| Compound | Space group | Case | Theory | Remark | Result | experiment |
|---|---|---|---|---|---|---|
| α-quartz GeO2 | P3221 | - | MACE-MPA-0 (machine-learned potential) | - | cell volume per atom 14.4 A^3/atom | volume 13.53 Å³/atom (diffraction) |
| ordered Mg<sub>0.5</sub>Zn<sub>0.5</sub>S<sub>0.5</sub>Se<sub>0.5</sub> | P3m1, No. 156 | - | DFT (PBEsol) | - | direction-averaged hole mass m<sub>h</sub> (harmonic mean) 0.345 m_e | - |
| indium gallium aluminum arsenide (In<sub>2</sub>Ga<sub>3</sub>AlAs<sub>6</sub>) | P1, No. 1 | +2.4% biaxial strain in the (001) plane | DFT (r2SCAN) | - | electron effective mass 0.04 m_e | - |
| CdSnS2 | P4mm | at 2 GPa | DFT (LDA) | doubtful | density of states within about 0.2 eV of the Fermi energy 0.254 states/eV per atom | - |
| copper gallium oxide (Cu<sub>4</sub>Ga<sub>2</sub>O<sub>7</sub>) | P6<sub>3</sub>/mmc, No. 194 | - | PET-OMat-S (machine-learned potential) | - | cell volume per atom 11.3 A^3/atom | - |
| R8 Ge | R-3, No. 148 | +1% biaxial strain in the (0001) plane | PET-OMAD-S (machine-learned potential) | - | cell volume per atom 20.6 A^3/atom | unstrained Ge (Fd-3m): volume 22.63 Å³/atom (298 K, diffraction) |
| ordered Cd<sub>0.5</sub>Zn<sub>0.5</sub>S | P3m1, No. 156 | - | DFT (PBEsol) | - | cell volume per atom 21.9 A^3/atom | - |
| GaBPSb | Pmm2, No. 25 | - | DFT (PBEsol) | - | cell volume per atom 18.6 A^3/atom | - |
| epsilon-Ag<sub>2</sub>V<sub>4</sub>O<sub>11</sub> | - | -1.5% uniaxial strain along [001] | MACE-MPA-0 (machine-learned potential) | - | cell volume per atom 12.9 A^3/atom | unstrained Ag2V4O11 (C2/m): volume 12.13 Å³/atom (diffraction) |
| lead tin cadmium selenide (Pb<sub>2</sub>SnCd<sub>2</sub>Se<sub>5</sub>) | R3m, No. 160 | - | PET-MAD-S 1.6 (machine-learned potential) | - | VRH shear modulus G 21.84 GPa; Hill-averaged Young's modulus 57.91 GPa; C11 81.11 GPa; C12 43.12 GPa; C13 42.07 GPa; C33 81.66 GPa | - |
| tantalum tungsten telluride (TaWTe<sub>4</sub>) | - | nanosheet | DFT (PBEsol) | - | density of states within about 0.2 eV of the Fermi energy 0.698 states/eV per atom | - |
| Cd₂AsBr | R3m | - | PBE+D3(BJ) | - | formation energy from the elements -0.32 eV/atom | - |